First-principles data

Calculations on CoNiGeSi in Pmc2₁, No. 26 with PET-OMat-S (machine-learned potential) yield a V/N of 12.7 Å³ per atom.
Experiment gives Ca (Fm-3m) a volume of 43.34 Å³/atom (diffraction). Calculations on α-Ca with MEAM (force field) yield a V/N of 43.4 Å³ per atom.
Calculations on RbNaTiF6 in F-43m with PET-OMAD-S (machine-learned potential) yield a V/N of 16.4 Å³ per atom.
Calculations on β-InSe in P6₃/mmc, No. 194 with PET-MAD-S 1.6+D3(BJ) (machine-learned potential) yield a V/N of 29.4 Å³ per atom.
In the lab, CaTe (Fm-3m) shows a volume of 31.93 Å³/atom (diffraction). With LDA, we obtain for rocksalt CaTe a V/N of 30.0 Å³ per atom.
With LDA, we obtain for ScInSiGeO₇ in P1, No. 1 a V/N of 11.9 Å³ per atom.
Calculations on Ag2PdSn in P21/m with SevenNet-l3i5 (machine-learned potential) yield a V/N of 18.3 Å³ per atom.
Calculations on CoCuAl2 in Pmn21 with MACE-MPA-0 (machine-learned potential) yield a V/N of 12.5 Å³ per atom.